First-principles data

HSE06 run on Sr2FeO3F in No. 129, -0.5% biaxial strain in the (001) plane finished: largest local magnetic moment (spin contribution) = 4.171 μB
LDA run on cesium gold indium chloride (Cs2AuInCl6) in No. 31 finished: theoretical minimum vertical band gap = 0.804 eV
PBEsol run on vanadium iron nitride (VFe3N) in No. 123 (remark: doubtful) finished: unit-cell parameter a = 3.662 Å, lattice constant c = 3.832 Å, density = 7.512 g/cc, average nearest-neighbor distance = 2.000 Å, min. V–1NN distance = 1.916 Å, longest V–neighbour distance in the first coordination sphere = 1.916 Å
PBEsol run on Ge3S2Se in No. 71 finished: volume per atom = 19.9 Å3/atom
PBE run on intermetallic HfMn2 in No. 194 finished: density of states N(E) averaged over approximately EF ± 0.4 eV = 1.272 states/eV per atom
PBEsol run on mercury zinc telluride (HgZnTe2) in No. 160, +2% biaxial strain in the (0001) plane finished: volume per atom = 32.0 Å3/atom
PBE run on intermetallic In2AlBi3 in No. 156 finished: volume per atom = 38.1 Å3/atom
PBE run on cubic K2SiF6, +3% biaxial strain in the (001) plane (remark: without LO-TO splitting) finished: highest phonon wavenumber at q = 0 (without LO–TO splitting) = 706 cm⁻¹; vs observed: unstrained K2SiF6 (cubic, Fm-3m): highest zone-centre phonon 722 cm⁻¹ (powder, infrared and INS)
SevenNet-0 (machine-learned potential) run on Sr2ScNbO6 in P4/mmm finished: Hill-averaged shear modulus GH = 77.26 GPa, E_VRH = 196.9 GPa, elastic stiffness c11 = 296.9 GPa, elastic stiffness c12 = 77.94 GPa, elastic stiffness c13 = 74.85 GPa, elastic stiffness c33 = 262.9 GPa
PET-OMAD-S (machine-learned potential) run on ZrHfO4 in P-4m2, at 9 GPa finished: volume per atom = 10.5 Å3/atom
PBE run on intermetallic ZrFe6Ga6 in No. 71 finished: magnetic moment per atom = 0.79 μB/atom
r²SCAN run on strontium cobalt phosphide (SrCo2P2) in No. 139, +1.6% uniaxial strain along [001] finished: density of states N(E) averaged over approximately EF ± 0.2 eV = 0.586 states/eV per atom, spin polarisation in the vicinity of the Fermi level = 35.59 %, largest local magnetic moment (spin contribution) = 0.415 μB
PET-OMAD-S (machine-learned potential) run on In2CS in No. 156 finished: Hill-averaged shear modulus GH = 32.24 GPa, E_VRH = 83.77 GPa, elastic stiffness c11 = 132.1 GPa, elastic stiffness c12 = 55.67 GPa, elastic stiffness c13 = 30.17 GPa, elastic stiffness c33 = 131.0 GPa
PBEsol run on indium gallium aluminum phosphide (InGaAlP3) in No. 156 (remark: without LO-TO splitting) finished: highest phonon wavenumber at q = 0 (without LO–TO splitting) = 435 cm⁻¹
PBE run on chalcopyrite MgSiP2 in I-42d finished: theoretical minimum vertical band gap = 1.743 eV; vs observed: band gap 2.34 eV (chalcopyrite, UV-vis-NIR transmittance)
PET-MAD-S 1.6 (machine-learned potential) run on lead magnesium sulfide (PbMgS2) in No. 160 finished: lowest ω_opt(Γ) (< 0 if imaginary) = -28.14 cm⁻¹
CHGNet 0.3.0 (machine-learned potential) run on Cd2TeSe in No. 115, -1.5% biaxial strain in the (001) plane finished: lowest ω_opt(Γ) (< 0 if imaginary) = 26.65 cm⁻¹
PET-MAD-S 1.6 (machine-learned potential) run on Al3As2Sb in No. 119 (remark: without LO-TO splitting) finished: highest phonon wavenumber at q = 0 (without LO–TO splitting) = 368 cm⁻¹
HSE06 run on Al2AsSb in No. 115, +1% uniaxial strain along [110] finished: theoretical minimum vertical band gap = 1.401 eV
SevenNet-0 (machine-learned potential) run on TaOS in Cmmm finished: Hill-averaged shear modulus GH = 52.04 GPa, E_VRH = 143.2 GPa
PET-OMAD-S (machine-learned potential) run on zirconium sulfide (ZrS2), 2D sheet (remark: without LO-TO splitting) finished: highest phonon wavenumber at q = 0 (without LO–TO splitting) = 337 cm⁻¹
LDA run on tungsten selenide (WSe2), 2D sheet finished: IP = 5.35 eV
r²SCAN run on α-GeTe in R3m finished: theoretical Eg = 0.60 eV; vs observed: band gap 0.6 eV (distorted rock salt)
PBEsol run on indium aluminum phosphide (InAlP2) in No. 115 finished: lowest ω_opt(Γ) (< 0 if imaginary) = 96.49 cm⁻¹
PBE run on Ge3Si3N8 in Pm, +4.5% shear strain between [100] and [010] finished: hole effective mass (harmonic mean over directions) = 1.194 mₑ, strain energy = 5.749 meV per atom, shear stress = 3.486 GPa
GW (G0W0@PBEsol) run on ScGe2SbTe5 in P3m1 finished: theoretical minimum vertical band gap = 0.579 eV
PBE run on scandium zinc aluminum carbide (ScZnAlC2) in No. 115, at 4 GPa finished: theoretical minimum vertical band gap = 0.558 eV
rev-vdW-DF2 run on PbWS2Se2 in No. 10, -0.8% uniaxial strain along [001] finished: longest W–neighbour distance in the first coordination sphere = 2.511 Å, average transverse strain = 0.305 %
optB86b-vdW run on V3PdHg8 in P4/mmm (remark: doubtful: it includes the strain energy of another functional's geometry) finished: E_f = 0.26 eV/atom
AM05 run on yttrium aluminum oxide (YAlO3) in No. 74 (remark: doubtful: it includes the strain energy of another functional's geometry) finished: E_f = -3.38 eV/atom; vs observed: YAlO3 (perovskite, Pnma): formation enthalpy -1813.4 kJ/mol, or -3.7589 eV/atom (298 K)
r²SCAN run on intermetallic TiIr4Al in No. 216, on the lattice of TiCo4Al finished: theoretical Eg = 0.00 eV
PBE run on rubidium cadmium fluoride (RbCdF3) in No. 221 (remark: without LO-TO splitting) finished: highest phonon wavenumber at q = 0 (without LO–TO splitting) = 382 cm⁻¹